| formula | symmetry | functional | result | lab value |
|---|---|---|---|---|
| hauerite (MnS2) | - | B3LYP | lattice parameter a 6.204 angstrom | a = 6.108 Å (C2 (pyrite type), diffraction) |
| CaGeO3 perovskite | Pnma | PET-OMAD, Reuss's bound at 300 K, on a structure that the potential relaxed and DFT didn't | compression modulus 173 GPa | bulk modulus 194.6 GPa (ultrasonic interferometry with synchrotron X-rays) |
| Ag2WO4 | Pnn2 | r2SCAN+D3 | ΔH_f -1.4 eV per atom | Ag2WO4 (phase not stated): formation enthalpy -221.2 kcal/mol, or -1.37 eV/atom (298 K) |
| CaF2 | Fm-3m | HSE06+D3 | Θ_D 517 K | Debye temperature 474 K (fluorite, calorimetric) |
| rock-salt ThC | - | r2SCAN+D4 | lattice parameter a 5.350 angstrom | a = 5.34 Å (fcc) |
| Ni2Si | Pnma | r2SCAN-L | lattice parameter a 5.013 angstrom; unit cell dimension b 3.709 angstrom; c-axis length 7.031 angstrom | a = 5.009 Å (powder, X-ray diffraction, on the paper's own axes) |
| TiRh | P4/mmm | RPBE | longitudinal acoustic velocity (v_L) 5.44 km/s; speed of sound (shear) 2.41 km/s; Θ_D 325 K | TiRh (phase not stated): Debye temperature 383 K (calorimetric) |
| Tl2Hg3S4 | C2/c | SCAN | lattice parameter a 11.811 angstrom; unit cell dimension b 6.679 angstrom; c-axis length 13.415 angstrom; ∠(a, c) 114.56 degrees | - |
| Fe2P-type Pt2Ge | - | RPBE | ΔH_f -0.3 eV per atom | - |
| CoBr2 | P-3m1 | rVV10 | theoretical band gap E_g 0.4 eV | CoBr2 (P-3m1): band gap 3.0 eV (film, 1 layer, scanning tunnelling spectroscopy) |
| cubic Laves phase GdRh2 | - | vdW-DF2 | magnetization M 2.3 μ_B/atom | saturation moment per atom 2.27 μB (cubic Laves) |
| FeGe(OH)6 | P1 | BLYP | spin moment at the Fe site 3.43 μB | - |
| HT-LiCoO2 | - | HSE06 | compression modulus 167 GPa | bulk modulus 149 GPa (powder, high-pressure X-ray diffraction) |
| anatase TiO2 | - | BLYP | maximum phonon frequency at Γ with the non-analytical term correction 796 cm-1 | - |
| RbSn2Br5 | I4/mcm | HSE06 | ΔH_f -1.1 eV per atom | - |
| Ni2TiAl | Fm-3m | OFR2 | spin moment at the Ni site 0.00 μB | - |